{"formula": "Ta3W3Li4", "sg": "Amm2", "xc": "MACE-MPA-0 (machine-learned potential)", "remark": "doubtful: it relaxed to a cell whose proportions differ from the given one's by over 8%", "volume [Å³ per atom]": 16.5}
{"formula": "InGaS2", "sg": "C2/c", "xc": "GGA-PBEsol", "volume [Å³ per atom]": 23.3}
{"formula": "tetragonal Al6PAs3Sb2", "sg": "P-4m2", "xc": "TM", "volume [Å³ per atom]": 24.2}
{"formula": "paramontroseite VO2", "sg": "Pnma", "case": "(001)-plane biaxial strain: +1%", "xc": "HISS", "volume [Å³ per atom]": 10.7, "observed": "unstrained VO2 (Pnma): volume = 11.21 Å³/atom (diffraction)"}